First-principles data

According to r²SCAN+rVV10 shifted to the HSE06 gap, C7H16AgN3O4 (space group No. 2) has an onset of direct absorption at 1 per μm of 5.25 eV, a theoretical onset above band gap of 0.01 eV, an onset of direct absorption at 10 per μm of 6.51 eV, a direct absorption at 589 nm of 0.00 per μm and an efficiency of an ideal solar cell 0.5 μm thick by direct absorption of 0.0 %.

According to r2SCAN, GaMgCa3 (space group No. 63) has a volume of 30.1 Å³/atom.

At the r2SCAN level, YMgCu2Si2 (space group P-3m1) shows an absorption of a small sphere in water (400 to 700 nm) of 14 μm²/μm³ and an absorption of a small sphere in water (700 to 1350 nm) of 8.3 μm²/μm³.

According to r²SCAN + SOC, spinel In2HgS4 has a valence spin splitting of 0.00 meV, a valence spin splitting coefficient α of 0.00 eV Å, a conduction spin splitting of 0.00 meV and a conduction spin splitting coefficient α of 0.00 eV Å.

At the r²SCAN+rVV10 level, C22H24N6O12Zn2 (space group No. 2) shows an elastic constant (C11) of 22.6 GPa, an elastic constant (C12) of 21.7 GPa, an elastic constant (C13) of 15.0 GPa, an elastic constant (C22) of 75.8 GPa, an elastic constant (C23) of 31.8 GPa and an elastic constant (C33) of 36.7 GPa.

According to r²SCAN+rVV10, IrKCl6 (space group No. 216) has a nearest neighbours (Ir–Cl) of 2.30 Å and a nearest neighbours (K–Cl) of 3.37 Å.

According to r²SCAN+U, PuCuKBr5 (space group No. 15) has a quadrupole coupling size (Cu) of 2.97 MHz and a highest NQR line (Cu) of 1.61 MHz.

According to r2SCAN, Sn2MgSc2 (space group No. 127) has a unscreened plasma energy of free electrons of 2.72 eV, a least unscreened plasma energy over polarisations of 2.59 eV, a lowest plasmon of 13.99 eV, a sunlight absorbed by an opaque piece of 49 %, a daylight through a 10 nm film of 29 % and a width of hyperbolic range of 0.00 eV.

At the r2SCAN level, Ru6NbSc5 (space group No. 71) shows a field gradient Vzz (Nb) of 0.65 ×10²¹ V/m², a field gradient's asymmetry (Nb) of 0.81, a quadrupole coupling size (Nb) of 5.01 MHz and a highest NQR line (Nb) of 0.788 MHz.

At the HSE06 level, IrSrO3 (space group No. 15) shows a theoretical band gap with spin-orbit coupling of 0.00 eV. When IrSrO3 (Pnma) is measured, the band gap is 0 eV (a metal, no gap).

According to r2SCAN, PdAuO2 (space group C2/m) has an elastic constant (C44) of 34.6 GPa, an elastic constant (C55) of 19.6 GPa, an elastic constant (C66) of 27.9 GPa, an elastic constant (C15) of 24.5 GPa, an elastic constant (C25) of 10.1 GPa and an elastic constant (C35) of -3.9 GPa.

At the HSE06 level, OsTlKCl6 (space group No. 5) shows a theoretical band gap of 1.58 eV.